DFT results

InBr₃ (space group C2/m, monoclinic) by DFT-r2SCAN → E_coh 2.61 eV atom⁻¹; vs measured: cohesive energy 2.59 eV per atom (heats of formation)
jacobsite (MnFe₂O₄) by revPBE+D3 (remark: D3 may have made this false) → isotropic shear modulus 48.0 GPa, E (polycrystalline average) 130 GPa, Poisson's ratio (polycrystalline average) 0.358, elastic modulus C11 194 GPa, elastic modulus C12 132 GPa, elastic modulus C13 132 GPa
Mo₂N (space group I4₁/amd, tetragonal) by OFR2 → a 4.239 Å, lattice constant c 7.915 Å; vs measured: a = 4.2, c = 8 Å (diffraction)
K₂Mn(SO₄)₂·2H₂O (space group P1̄, triclinic), after r2SCAN+U structural relaxation by r2SCANh → computed energy band gap 5.37 eV
trirutile-type NiTa₂O₆, after r2SCAN+U structural relaxation by r2SCAN with its own U and V → site-resolved spin magnetic moment of Ni 1.77 μB; vs measured: ordered moment 1.6 μB (for Ni, 1.5 K, neutron powder diffraction)
B6O (space group R-3m) by optB88-vdW → a 5.390 Å, lattice constant c 12.300 Å; vs measured: a = 5.367, c = 12.325 Å
filled skutterudite CeFe4P12 (space group Im-3), on the r2SCAN structure by r2SCAN with spin-orbit coupling → computed energy band gap 0.49 eV; vs measured: band gap 0.13 eV (filled skutterudite, single crystal, fit to activated behaviour)
CdIn₂S₄ (space group Fd3̄m, cubic) by DFT-r2SCAN → V/N 23.2 Å³ per atom; vs measured: volume 22.48 Å³/atom (diffraction)
ReO3-type ScF₃ by DFT-HSE06 → computed Eg (direct) 9.30 eV
orthorhombic TbMnO₃ by DFT (LDA) (remark: without LO-TO splitting) → top zone-centre optical mode 617 cm-1; vs measured: highest zone-centre phonon 644.4 cm⁻¹ (orthorhombic perovskite, single crystal, 300 K, far-infrared reflectivity)
LaPO₄ (space group P2₁/c, monoclinic) by revPBE → V/N 13.5 Å³ per atom; vs measured: volume 12.79 Å³/atom (diffraction)
AlSb (space group F4̄3m, cubic) by optB86b-vdW → formation enthalpy -0.17 eV atom⁻¹; vs measured: formation enthalpy -50.4 kJ/mol, or -0.261 eV/atom (298 K)